optB88-vdW//rev-vdW-DF2 gives Ni₂Al₃ (11-21) in No. 164 (outer planes as cut: Ni/Al/Al/Ni at depths of 0.0/0.4/0.9/1.3 Å, axes: 4.0 × 4.0 × 4.9 Å) (remark: not checked against measurements) an E_surf (at mid-range chemical potentials) of 2.14 J m-2.
r2SCAN+rVV10 gives F₂ adsorbed on an amorphous Si₃N₄ surface carrying 4.3 NH₂ and 4.3 NH groups per nm² (coverage 0.86 per nm², reacted: split into 2 × F (on Si), 1 F-F bond opened) (remark: one small patch, and a learned potential made the glass; the surface is metastable, as it has a lower form) a QTAIM net charge on the adsorbate's original atoms of -1.77 e and a vacuum level shift ΔE_vac due to adsorption of 0.44 eV.
ωB97M-V/SMD//B3LYP-D4 predicts that SiH₂(OH)-SiH₃ in water (reactant, before attack at the bond written as a dash) has a Wiberg bond index of the Si–Si bond to the leaving group of 0.99, an IAO charge on the central Si atom of 0.87 e, an IAO charge on the leaving Si of 0.37 e, a HOMO energy of -10.130 eV and a LUMO energy level (E_LUMO, potentially a diffuse state) of 0.879 eV.
CCSD(T)//ωB97X-D3(BJ) gives the homogeneous gas reaction SiCl(CH₃)₃ + SiCl₂ → CH₃Si(CH₃)₂SiCl₃ (bond insertion) (remark: the same calculation in ωB97M-V missed its lab check on activation energies) an enthalpy barrier at 298 K with respect to the free reactants on the singlet potential energy surface of 56.2 kJ/mol.
r2SCAN molecular dynamics gives the Ge PKA in Ge in No. 227 (E_PKA = 27.1 eV, one run, T = 0 K, 144 atoms, CN = 4 (Ge), initial velocity along [0.69 1 -0.38], 54° off the PKA→bonded neighbor vector, impact parameter b = 1.3 Å to Ge 4.5 Å ahead) a ΔE_pot at 59.95 fs (relative to the pristine crystal) of 10.30 eV, a ΔE_pot at 88.25 fs (relative to the pristine crystal) of 13.74 eV, a ΔE_pot at 133.49 fs (relative to the pristine crystal) of 17.55 eV, a ΔE_pot at 200.87 fs (relative to the pristine crystal) of 20.75 eV, a ΔE_pot at 299.93 fs (relative to the pristine crystal) of 15.93 eV and a ΔE_pot at 443.25 fs (relative to the pristine crystal) of 14.35 eV.
r2SCAN gives BaZnPb in No. 194 a lattice parameter along the a axis of 4.792 Å and a lattice parameter c of 9.960 Å. Experimentally, it has a = 4.801, c = 9.722 Å (diffraction).
HSE06 on r2SCAN geometries predicts that P_N at the (0001) I2 stacking fault in InN in No. 186 (charge state 0) (remark: not checked against measurements) has an E_seg at the site nearest the fault plane, negative for binding of -0.136 eV.
r2SCAN-D4/SMD//B3LYP-D4 with 12 explicit outer waters gives the aqueous equilibrium [Sb(OH)4]⁻ + C4H6O6 ⇌ [Sb(C4H3O6)(OH)(H2O)]⁻ + 2 H2O (ligand, in any protonation state: L-tartrate) (remark: not checked against measurements, and ωB97M-V/SMD's mean absolute error on binding constants is 1.8 log units) a log10(K_eq) at T = 25 °C of 13.2.
r2SCAN predicts that a Ga atom (neighbours O at 1.88, 1.89, 1.95, 1.95 and 2.07 Å; nearest metal Ga at 2.84 Å; 4.44 Å from the defect) at an O vacancy holding one H (charge 0; as H on metal; the missing O was bonded to 3 Ga; nearest metals Ga at 1.9 Å, Ga at 2.0 Å, Ga at 3.0 Å, Ga at 3.0 Å and Ga at 3.0 Å) in Ga₂O₃ in the amorphous phase (remark: not checked against measurements; a learned potential made the glass; this method's Ga and In couplings were 30 to 70% too small in two measured radicals; the isotropic part lacks core polarization; this form is never the stable one in HSE06) has a ⁶⁹Ga isotropic hyperfine coupling constant of 99.0 MHz, a principal hyperfine parameter A_ii(⁶⁹Ga), smallest by absolute value of 97.0 MHz, a ⁶⁹Ga hyperfine tensor eigenvalue of second-largest magnitude of 97.0 MHz and a ⁶⁹Ga HFC tensor principal value of greatest magnitude of 103 MHz.
r2SCAN+rVV10 predicts that the reaction Cl* + H* → HCl(g) (recombinative desorption) at the two atoms of one dimer (Ge-Cl and Si-H) on otherwise H-covered Ge(001)-2×1 (2.56 nm² cell) has a zero-point energy correction to the reaction energy to the separated products of -0.07 eV.
RPBE on r2SCAN geometries gives Ru replacing Ni in NiSi in No. 62 (rich conditions defined by equilibrium with the elemental solids or by vacancy formation energies falling to zero, other intermetallic or compound phases disregarded) (remark: not checked against measurements) a dissolution energy of Ru from bulk Ru (Ni-rich) of -0.18 eV and a dissolution energy of Ru from bulk Ru (Si-rich) of -1.11 eV.
harmonic transition-state theory on RPBE//rev-vdW-DF2 predicts that the reaction Ir(C₂H₄)* → Ir* + C₂H₄* on Al/Ir-terminated IrAl(110) (remark: no saddle was found on the path) has a log10 of the forward rate constant in s⁻¹ at 200 °C of -3.0, a log10 of the forward rate constant in s⁻¹ at 300 °C of -0.1, a log10 of the forward rate constant in s⁻¹ at 400 °C of 1.9 and a log10 of the reverse rate constant in s⁻¹ at 300 °C, per site at unit coverages of 6.7.